{"formula": "Mg2Mn3O8", "sg": "C2/m", "xc": "r²SCAN", "maximum local magnetic moment [Bohr magnetons]": 2.52, "spontaneous magnetization [T]": 0.00, "energy by which FM order is favored over the best competing order [meV per magnetic atom]": -11}
{"formula": "orthorhombic SmCoGe", "sg": "No. 62", "xc": "r²SCAN", "remark": "4f moments left out", "maximum local magnetic moment [Bohr magnetons]": 1.45, "spontaneous magnetization [T]": 0.00, "absolute value of the spin polarization at E_F [%]": 0.00, "energy by which FM order is favored over the best competing order [meV per magnetic atom]": -67}
{"formula": "hexagonal TbMnO3 (terbium manganite)", "sg": "No. 185", "xc": "r²SCAN", "remark": "4f moments left out; the magnetic order is undecided", "maximum local magnetic moment [Bohr magnetons]": 3.17, "spontaneous magnetization [T]": 0.25, "energy by which FM order is favored over the best competing order [meV per magnetic atom]": -36}
{"formula": "monoclinic Be35ReO36", "sg": "No. 8", "xc": "r²SCAN", "remark": "the magnetic order is undecided", "maximum local magnetic moment [Bohr magnetons]": 0.36, "spontaneous magnetization [T]": 0.02, "energy by which FM order is favored over the best competing order [meV per magnetic atom]": -1}
{"formula": "Y8RuSi7O28", "sg": "Cm", "xc": "r²SCAN0", "maximum local magnetic moment [Bohr magnetons]": 1.07, "spontaneous magnetization [T]": 0.04}
{"formula": "GdWO4Cl", "sg": "C2/m", "xc": "r²SCAN+U", "remark": "the magnetic order is undecided", "maximum local magnetic moment [Bohr magnetons]": 6.88, "spontaneous magnetization [T]": 0.00, "energy by which FM order is favored over the best competing order [meV per magnetic atom]": 0.0}
{"formula": "Li2FeCrO4", "sg": "C2/m", "xc": "r²SCAN+U", "remark": "the magnetic order is undecided", "maximum local magnetic moment [Bohr magnetons]": 3.98, "spontaneous magnetization [T]": 0.33, "energy by which FM order is favored over the best competing order [meV per magnetic atom]": -45}
{"formula": "triclinic Hf14ZrReO32", "sg": "No. 1", "xc": "r²SCAN", "remark": "the magnetic order is undecided", "maximum local magnetic moment [Bohr magnetons]": 0.49, "spontaneous magnetization [T]": 0.02, "energy by which FM order is favored over the best competing order [meV per magnetic atom]": 0.0}
{"formula": "cubic IrO2 (iridium oxide)", "sg": "No. 205", "xc": "r²SCAN+rVV10", "maximum local magnetic moment [Bohr magnetons]": 0.25, "spontaneous magnetization [T]": 0.23, "absolute value of the spin polarization at E_F [%]": 16, "energy by which FM order is favored over the best competing order [meV per magnetic atom]": 12}
{"formula": "monoclinic NbSi15B8P8", "sg": "No. 5", "xc": "r²SCANh", "maximum local magnetic moment [Bohr magnetons]": 0.40, "spontaneous magnetization [T]": 0.00, "energy by which FM order is favored over the best competing order [meV per magnetic atom]": -2}
{"formula": "monoclinic BaMo(AsO4)2", "sg": "No. 12", "xc": "r²SCAN+U", "maximum local magnetic moment [Bohr magnetons]": 1.10, "spontaneous magnetization [T]": 0.00, "energy by which FM order is favored over the best competing order [meV per magnetic atom]": -9}
{"formula": "monoclinic CuZn7Ni8O16", "sg": "No. 12", "xc": "HSE06", "maximum local magnetic moment [Bohr magnetons]": 1.70, "spontaneous magnetization [T]": 0.00}
{"formula": "HfMn6GaSn5", "sg": "P-6m2", "xc": "r²SCAN", "maximum local magnetic moment [Bohr magnetons]": 3.49, "spontaneous magnetization [T]": 0.00, "absolute value of the spin polarization at E_F [%]": 0.00, "energy by which FM order is favored over the best competing order [meV per magnetic atom]": -22}
{"formula": "Cu7PdSb8F48", "sg": "C2/m", "xc": "r²SCAN", "remark": "the magnetic order is undecided", "maximum local magnetic moment [Bohr magnetons]": 0.89, "spontaneous magnetization [T]": 0.00, "absolute value of the spin polarization at E_F [%]": 5}
{"formula": "rhombohedral Lu2ScNi9", "sg": "No. 160", "xc": "r²SCAN", "maximum local magnetic moment [Bohr magnetons]": 0.36, "spontaneous magnetization [T]": 0.15, "absolute value of the spin polarization at E_F [%]": 48, "energy by which FM order is favored over the best competing order [meV per magnetic atom]": 6}
{"formula": "trigonal BiCo2O6", "sg": "No. 162", "xc": "PBEsol", "maximum local magnetic moment [Bohr magnetons]": 0.51, "spontaneous magnetization [T]": 0.20, "absolute value of the spin polarization at E_F [%]": 52, "energy by which FM order is favored over the best competing order [meV per magnetic atom]": 16}
{"formula": "tetragonal CeCoIn5", "sg": "No. 123", "xc": "r²SCAN", "maximum local magnetic moment [Bohr magnetons]": 1.06, "spontaneous magnetization [T]": 0.00, "absolute value of the spin polarization at E_F [%]": 0.00}
{"formula": "monoclinic Hf12Sn3TaO32", "sg": "No. 5", "xc": "r²SCAN", "remark": "the magnetic order is undecided", "maximum local magnetic moment [Bohr magnetons]": 0.16, "spontaneous magnetization [T]": 0.02}
{"formula": "TcPt8", "sg": "I4/mmm", "xc": "r²SCAN", "maximum local magnetic moment [Bohr magnetons]": 1.54, "spontaneous magnetization [T]": 0.24, "absolute value of the spin polarization at E_F [%]": 22, "energy by which FM order is favored over the best competing order [meV per magnetic atom]": 46}
{"formula": "Sc4V23PtGe24", "sg": "C2", "xc": "r²SCAN", "maximum local magnetic moment [Bohr magnetons]": 0.74, "spontaneous magnetization [T]": 0.00, "absolute value of the spin polarization at E_F [%]": 3}
{"formula": "tetragonal Ti2CoNi", "sg": "No. 123", "xc": "r²SCAN", "maximum local magnetic moment [Bohr magnetons]": 1.47, "spontaneous magnetization [T]": 0.00, "absolute value of the spin polarization at E_F [%]": 0.00, "energy by which FM order is favored over the best competing order [meV per magnetic atom]": -21}
{"formula": "triclinic Sr18Co12O35", "sg": "No. 1", "xc": "r²SCAN", "remark": "the magnetic order is undecided", "maximum local magnetic moment [Bohr magnetons]": 2.65, "spontaneous magnetization [T]": 0.00, "energy by which FM order is favored over the best competing order [meV per magnetic atom]": -107}
{"formula": "O'3-NaNiO2", "sg": "C2/m", "measured": "ordered moment 1 μB (monoclinic Jahn-Teller distorted layered structure, powder, for Ni, neutron diffraction)", "xc": "r²SCAN+U", "maximum local magnetic moment [Bohr magnetons]": 0.99, "spontaneous magnetization [T]": 0.00, "energy by which FM order is favored over the best competing order [meV per magnetic atom]": -4.3}
{"formula": "Hg16Cd15PdO16Se16", "sg": "P1", "xc": "r²SCAN", "remark": "the magnetic order is undecided", "maximum local magnetic moment [Bohr magnetons]": 1.01, "spontaneous magnetization [T]": 0.02, "energy by which FM order is favored over the best competing order [meV per magnetic atom]": 0.0}
{"formula": "Na2FeF5", "sg": "C2/c", "xc": "HSE06", "maximum local magnetic moment [Bohr magnetons]": 4.09, "spontaneous magnetization [T]": 0.00, "energy by which FM order is favored over the best competing order [meV per magnetic atom]": -20}
{"formula": "orthorhombic MnV2O5", "sg": "No. 63", "xc": "r²SCAN+U", "maximum local magnetic moment [Bohr magnetons]": 4.10, "spontaneous magnetization [T]": 0.00, "energy by which FM order is favored over the best competing order [meV per magnetic atom]": -7}
{"formula": "orthorhombic Ti6Co5Cu", "sg": "No. 71", "xc": "r²SCAN", "maximum local magnetic moment [Bohr magnetons]": 1.45, "spontaneous magnetization [T]": 0.25, "absolute value of the spin polarization at E_F [%]": 39, "energy by which FM order is favored over the best competing order [meV per magnetic atom]": 35}
{"formula": "V2O3", "sg": "C2/c", "measured": "ordered moment 1.2 μB (for V, neutron diffraction)", "xc": "r²SCAN+U", "remark": "the magnetic order is undecided", "maximum local magnetic moment [Bohr magnetons]": 1.46, "spontaneous magnetization [T]": 0.00}
{"formula": "triclinic Ba8ScCr7F40", "sg": "No. 1", "xc": "r²SCAN+U", "remark": "the magnetic order is undecided", "maximum local magnetic moment [Bohr magnetons]": 2.38, "spontaneous magnetization [T]": 0.04, "energy by which FM order is favored over the best competing order [meV per magnetic atom]": -1}
{"formula": "GdCl3", "sg": "C2/m", "measured": "GdCl3 (P63/m): saturation magnetisation 0.845 T (maximum (low-temperature limit) value)", "xc": "r²SCAN+rVV10", "maximum local magnetic moment [Bohr magnetons]": 6.95, "spontaneous magnetization [T]": 0.00, "energy by which FM order is favored over the best competing order [meV per magnetic atom]": -2}
{"formula": "Ni2SbAsO6", "sg": "P-1", "xc": "r²SCAN+U+rVV10", "maximum local magnetic moment [Bohr magnetons]": 1.68, "spontaneous magnetization [T]": 0.00, "energy by which FM order is favored over the best competing order [meV per magnetic atom]": -29}
{"formula": "tetragonal Y2FeAl4Ge2", "sg": "No. 139", "xc": "r²SCAN", "maximum local magnetic moment [Bohr magnetons]": 1.18, "spontaneous magnetization [T]": 0.00, "absolute value of the spin polarization at E_F [%]": 0.00, "energy by which FM order is favored over the best competing order [meV per magnetic atom]": -48}